Calculated properties

At the MEAM (force field) level, L12 TiPd3 in Pm-3m (biaxially strained by -3% in the (111) plane, cell otherwise fixed) shows a strain energy Es of 39.16 meV/atom and a direction-averaged in-plane stress σip (positive for tension) of -15.37 GPa. At the DFT-PBEsol level, orthorhombic Mg3MnO4 in Cmmm (at the lattice parameters of Mg3CuO4) shows a magnetization M of 0.62 μ_B/atom. According to TPSSh, trigonal InSiO3 in P-31m (-2% [1-100] uniaxial strain) has a calculated electronic band gap of 3.03 eV. At the DFT-PBEsol level, WNiRu in Cmmm shows an E_form of 0.06 eV per atom. At the PET-MAD-S 1.6 (machine-learned potential) level, orthorhombic Ba2SrCu3In9 in Fmm2 shows a lowest zone-center optical phonon frequency (negative if imaginary) of 51.89 cm^-1. At the rMS-RPBEl level, trigonal Mg2SiO4 in P-3m1 shows a cell volume per atom of 10.9 Å3/atom. Experiment gives Mg2SiO4 (Pnma) a volume of 10.36 Å³/atom (295 K, diffraction). According to DFT-PBEsol, Fe2AgMg3 in P4/mmm has a bulk modulus B0 of 82 GPa. According to DFT-PBEsol, hexagonal La2O3 in P-3m1 has a lowest zone-center optical phonon frequency (negative if imaginary) of 103.9 cm^-1, an ε∞ (isotropic average) of 4.873, an orientationally averaged refractive index in the long-wavelength limit of 2.207 and a refractive index difference ne − no of -0.016. In the lab, it shows an electronic permittivity of 4 (from refractive index squared) and a refractive index of 1.89 (at 2000 nm). At the GFN1-xTB (tight binding) level, In3Al2P5 in R3m shows a cell volume per atom of 24.4 Å3/atom. At the rSCAN level, rhombohedral Ru4Si3Ge in R3 (-1.2% [1-100] uniaxial strain) shows a calculated electronic band gap of 0.21 eV. At the DFT-r2SCAN level, TiTa2Mo in Pm-3m shows a cell volume per atom of 17.1 Å3/atom. According to PBEsol+SOC, tetragonal YSi2 in I41/amd (at the lattice parameters of USi2) has a density of states N(E) averaged over approximately EF ± 0.2 eV of 0.422 states/eV per atom.